Computed values

r2SCAN predicts that Mn3FeP2 [Pmc2_1, No. 26] has a V/N of 12.1 Å³ per atom.

HSE06 predicts that C28H34CuN4O6 [P-1, No. 2] has a theoretical smallest direct gap of 3.92 eV.

r2SCAN predicts that YPt2Ge3 [C2/m, No. 12] has an ε_2^inter(3 eV) of 16 and an ε_2^inter(5 eV) of 8.7.

r2SCAN+U predicts that NaLiNi2F6 [R3] has an E_form of -2.61 eV atom⁻¹.

r2SCAN predicts that Fe19GaN5 [P4/m] has a 2p-projected electron count per N site in the occupied bands of 4.4 and a centre of gravity of the occupied N 2p states with respect to the Fermi energy of -6.94 eV.

r2SCAN+rVV10 shifted to the HSE06 gap predicts that C6H6Cl2KNO3S [P2_1/c, No. 14] has a RI at 589 nm (close to the ab-plane normal) of 1.70, an index of refraction along b at a wavelength of 589 nm of 1.75 and a refractive index n at 9° from [100] (λ = 589 nm) of 1.88.

r2SCAN gives Sc3Ir2In [P4/mmm] an elastic stiffness constant C11 of 243 GPa, an elastic stiffness constant C12 of 53.1 GPa, an elastic stiffness constant C13 of 77.2 GPa, an elastic stiffness constant C33 of 140 GPa, an elastic stiffness constant C44 of 66.6 GPa and an elastic stiffness constant C66 of 57.8 GPa.

r2SCAN predicts that defect chalcopyrite zinc gallium selenide has a K_0 of 44 GPa. Experimentally, ZnGa2Se4 (defect stannite, I-42m) has a bulk modulus of 47 GPa (powder, 300 K, high-pressure X-ray diffraction).

r2SCAN+rVV10 predicts that tetragonal potassium hexabromotellurate has a NN Te–Br separation of 2.71 Å and a NN K–Br separation of 3.40 Å.

r2SCAN+rVV10 gives C13H17N3O [P21] a NN C–H separation of 1.08 Å, a NN C–N separation of 1.31 Å and a NN C–O separation of 1.42 Å.

r2SCAN predicts that YAu3Ga2 [C2/m, No. 12] has a plasma energy of 3.79 eV, a root-mean-square Fermi velocity of 5.59 ×10⁵ m/s, a ρ_0 × λ of 20.2 ×10⁻¹⁶ Ω m², a plasma frequency along the direction where it is lowest of 3.13 eV, a highest plasma frequency ω_p in any direction of 4.56 eV and a resistivity–mean free path product along the best axis of 14.0 ×10⁻¹⁶ Ω m².

HSE06 gives C15H16N5O3 [P-1, No. 2] a theoretical smallest direct gap of 2.26 eV.

r2SCAN predicts that LaPt3P [I4mm, No. 107] has a theoretical band gap including spin-orbit coupling of 0.00 eV. Measurements on LaPt3P (antiperovskite-based tetragonal, P4/nmm) find a band gap of 0 eV (a metal, no gap).

r2SCAN predicts that Ca2Rh3PtGe4 [P-4m2, No. 115] has a ρλ product along the least favorable axis of 24.2 ×10⁻¹⁶ Ω m².

HSE06 predicts that OsBr2Cl6 [P21/c] has a theoretical E_g of 1.55 eV.

r2SCAN predicts that Ti2Rh4Zn3 [P-3m1, No. 164] has a K_0 of 189 GPa.